r2SCAN gives the (221) surface of K2Sr3Si8 (P-43m) (remark: perhaps lowered by a distortion) a specific surface energy of 0.40 J/m2.

HSE06 predicts that orthorhombic SrAl2SiO3N2 (P2_12_12_1) has a calculated VBM–CBM gap of 5.29 eV.

HSE06+D3 gives cubic Ag3CuTeS (I2_13) a ΔH_f of -0.09 eV per atom.

r2SCAN predicts that orthorhombic SmRu2Al10 (Cmcm) (remark: 4f levels left out) has a calculated VBM–CBM gap of 0.00 eV.

r2SCAN+U predicts that tetragonal AlV2O4 (I4_1/amd) has a mean atomic volume of 10.1 Å3/atom. When AlV2O4 (Fd-3m) is measured, the volume is 9.82 Å³/atom (diffraction).

r2SCAN predicts that TlScTe2 (R-3m) has a mean atomic volume of 31.9 Å3/atom.

r2SCAN+U predicts that tetragonal MnV2O4F2 (P4_2/mnm) has a ΔH_f of -2.55 eV per atom.

r2SCAN+U gives monoclinic FeOsO4 (P2/c) a mean atomic volume of 10.5 Å3/atom.

r2SCAN+rVV10 predicts that tetragonal Cu4(SO4)Te (P4/n) has a density of 5.75 g cm⁻³, a decomposition energy (negative if stable) of 60 meV per atom and an atomization energy per atom of 4.07 eV per atom.

r2SCAN predicts that tetragonal pentaniobium trisilicide (Nb5Si3) (I4/mcm) has a mean atomic volume of 16.1 Å3/atom. Experiment gives Nb5Si3 (I4/mcm) a volume of 16.03 Å³/atom (diffraction).

r2SCAN predicts that orthorhombic Ba2CuSe3 (Amm2) has a ΔH_f of -1.56 eV per atom.

r2SCAN+rVV10 predicts that tetragonal Cs2OsBr6 (I4/mmm) has a net magnetic moment μ of 0.00 μ_B/atom.

r2SCAN+DMFT at 600 K with a fixed double counting, paramagnetic predicts that Ti2W5Fe6 (R-3m) (double counting: fixed, bands: r2scan, kelvin: 600) has a DMFT-calculated electronic gap of the paramagnet of 0.0 eV and a largest persistent on-site moment along one axis in the paramagnetic DMFT solution of 0.56 μ_B.

r2SCAN+U gives monoclinic CsCu6F18 (P2/m) a ΔH_f of -1.74 eV per atom.

r2SCAN predicts that FeAl2B2 (P4/mbm) has a mean atomic volume of 9.5 Å3/atom.

r2SCAN gives orthorhombic CaBi2ZrS6 (Fdd2) a ΔH_f of -1.21 eV per atom.